Rb4PtCrSe4 in #4 / PBE / calculated minimum direct band gap: 1.07 eV
MnSO4 in #31 / HSE06 / volume: 11.7 Å3/atom; vs experimental value: MnSO4 (Cmcm): volume 12.09 Å³/atom (diffraction)
HgRh2SnSe4 in P2/m / r2SCAN / shear modulus of elasticity: 21 GPa / Young's modulus E: 56 GPa
NaVAs in #129 / r2SCAN / volume: 19.3 Å3/atom
PtBS3 in #162 / r2SCAN / density: 5.56 g/cm^3 / atomisation energy per atom: 4.58 eV/atom
TlCu2NbS4 in #57 / r2SCAN+rVV10 / enthalpy of formation: -0.73 eV/atom
Mn3Fe2Se6 in #157 / r2SCANh / r2SCANh band gap: 1.50 eV / difference between the direct and fundamental band gaps (r2SCANh): 0.09 eV
Fe6Ni2C in #225 / r2SCAN / density: 7.84 g/cm^3 / energy relative to competing phases: 178 meV/atom / atomisation energy per atom: 4.87 eV/atom / density of states at the Fermi level: 0.71 per eV per atom
Mn6FeAlSi2 in #87 / r2SCAN / magnetic moment per atom: 0.42 μB per atom
Sc2Pt3Sn3 in P63/mcm / PBE / density: 10.25 g/cm^3 / energy relative to competing phases: 61 meV/atom / atomisation energy per atom: 5.12 eV/atom / density of states at the Fermi level: 0.40 per eV per atom
KNaS in #62 / HSEsol / magnetic moment per atom: 0.00 μB per atom
ZnNiMnO4 in #74, start: r²SCAN / spin-polarised G0W0 from r2SCAN (with PBEsol+U's spin-orbit coupling added) / QP gap E_g (G0W0/r2SCAN, with spin-orbit interaction): 1.33 eV / CBM spin splitting (G0W0+SOC, r²SCAN starting point): 0.28 eV / energy of the lowest unoccupied d level above the conduction band minimum (G0W0 on r2SCAN, with SOC): 0.00 eV
Sr3Mo2O5I2 in #139 / r2SCAN / enthalpy of formation: -2.24 eV/atom
BeSiP2 in #115 / r2SCAN / density: 2.47 g/cm^3 / energy relative to competing phases: 8 meV/atom
Tl2PdF6 in P-3m1 / r2SCAN / calculated energy band gap: 2.06 eV
ZnSe·2H2O in #31 / r2SCAN+D4 / calculated minimum direct band gap: 2.76 eV